Computed values

MgTaNbO6 (P-421m) (-3.6% biaxial strain in the (001) plane, other dimensions held) was studied in PBEsol, where its mean distance to the nearest neighbour equals 1.948 Å, its shortest distance from Nb to its first shell of neighbours equals 1.935 Å and its longest distance from Nb to its first shell of neighbours equals 1.969 Å.
Within revPBE, B2 TiCu (Pm-3m) is found to have a density of states within about 0.2 eV of the Fermi level of 0.741 states/eV per atom, a mean Fermi velocity of 3.119 10⁵ m/s, a spin polarisation near the Fermi level of -4.00 % and a largest spin moment on one atom of 0.521 μB.
Mg2STe (P3m1) was studied in PBE+D3(BJ) (remark: without LO-TO splitting), where its highest zone-center phonon frequency equals 354 cm-1.
Within LDA, high quartz (silicon dioxide) is found to have a volume of 13.7 Å³/atom. In the lab, it shows a volume of 13.23 Å³/atom (diffraction).
TiZrHf2S8 (P-42m) (at 10 GPa) was studied in mBJ (remark: doubtful), where its hole mass (harmonic mean over directions) equals 0.643 m_e.
Within PET-MAD-S 1.6 (machine-learned potential), Tc2N (P63/mmc) is found to have a volume of 11.2 Å³/atom.
WMo3S5Se3 (P3m1) ((0001) biaxial strain, ε_∥ = +1.6%, ε_⊥ = 0) was studied in GFN1-xTB (tight binding) (remark: doubtful: it relaxed to a cell whose proportions differ from the given one's by over 8%), where its energy relative to the unstrained cell equals 5.263 meV/atom and its mean in-plane stress, positive in tension equals 2.829 GPa.
Within r2SCAN, Pb4Sb2S5Te2 (R-3m) (-2.4% uniaxial strain along [1-100]) (remark: doubtful) is found to have a mean electron effective mass of 0.13 m_e.
GeSiO4 (Cmmm) was studied in HSE06, where its theoretical band gap equals 5.10 eV.
LiMnO2 (lithium manganese(III) oxide) (P-1) ((001) in-plane biaxial strain of -3%) was studied in PBE, where its mean electron effective mass equals 1.89 m_e.
Within PBEsol, AlGaN2 (P3m1) ((0001) in-plane biaxial strain of -1%) is found to have an energy relative to the unstrained cell of 3.078 meV/atom and a mean in-plane stress, positive in tension of -4.585 GPa.
GaAlNSb (Pmm2) was studied in PBEsol, where its volume equals 18.2 Å³/atom.